First-principles data

At the MS2 level, La2FeZrS6 in Fm-3m (on the lattice of La2FeTiS6) shows a calculated smallest direct gap of 0.976 eV. According to PET-MAD-S 1.6 (machine-learned potential), Al5C3N in P63/mmc (-1% uniaxial strain along [0001]) has a volume of 11.1 Å³/atom. Experiment gives unstrained Al5C3N (P63mc) a volume of 11.22 Å³/atom (diffraction). According to PBE, HAlO2 in Pa-3 has a hole mass (harmonic mean over directions) of 1.097 m_e. At the LDA level, HfZrO4 in P21/c (remark: doubtful: it includes the strain energy of another functional's geometry) shows an energy relative to the P-4m2 structure of 60.02 meV/atom.